| crystal | symmetry | case | functional | remark | result | observed |
|---|---|---|---|---|---|---|
| L12 HfRh3 | - | pressurized to 10 GPa | LDA | - | density of states within about 0.2 eV of the Fermi energy 0.811 states/eV per atom; average Fermi velocity 4.623 10⁵ m/s | - |
| Ga7Te10 | R32, No. 155 | pressurized to 4 GPa | PET-MAD-S 1.6 (machine-learned potential) | - | cell volume per atom 28.4 Å^3/atom | Ga7Te10 (R32) at ambient pressure: volume = 31.10 Å³/atom (diffraction) |
| MgCdZn2O4 | Pm, No. 6 | - | SevenNet-l3i5 (machine-learned potential) | - | E_form -1.61 eV/atom | - |
| fluorite-type SrCl2 | Fm-3m | - | HSE06@PBE | - | calculated energy gap 6.68 eV | band gap = 7.5 eV |
| HfSiC2 | P3m1, No. 156 | - | r²SCAN | - | calculated E_g^dir 1.522 eV | - |
| ZnAl | R-3m, No. 166 | +1% equibiaxial strain in (0001) | PBE+D3 | - | density of states within about 0.2 eV of the Fermi energy 0.300 states/eV per atom; average Fermi velocity 14.58 10⁵ m/s; energy relative to the unstrained structure 2.393 meV per atom; mean in-plane normal stress in the tension-positive convention 1.360 GPa | - |
| Al4N3P | Pm, No. 6 | (001) biaxial strain, ε_∥ = +1.5%, ε_⊥ = 0 | HSE06@PBE | - | calculated energy gap 1.36 eV | - |
| ZnCdTe2 | P-4m2, No. 115 | +3.6% equibiaxial strain in (001) | bond-order (force field) | without LO-TO splitting | maximum zone-center phonon frequency (no LO-TO splitting) 229 cm-1 | - |
| GaAl2PAs2 | P3m1 | +1.5% uniaxial strain along [0001], other dimensions held | GW (G0W0 from PBE) | - | calculated energy gap 1.72 eV | - |
| Al2CS | P3m1, No. 156 | -2.4% equibiaxial strain in (11-20) | GW (G0W0 from PBE) | - | calculated energy gap 2.35 eV | - |
| Co3Sn2 | R-3m, No. 166 | - | PET-OMat-S (machine-learned potential) | - | E_form -0.01 eV/atom | Co3Sn2 (NiAs type, P63/mmc): formation enthalpy = -0.117 eV/atom (298 K) |
| HgZn3SeSTe2 | Cm | - | PET-OMat-S (machine-learned potential) | - | E_form -0.46 eV/atom | - |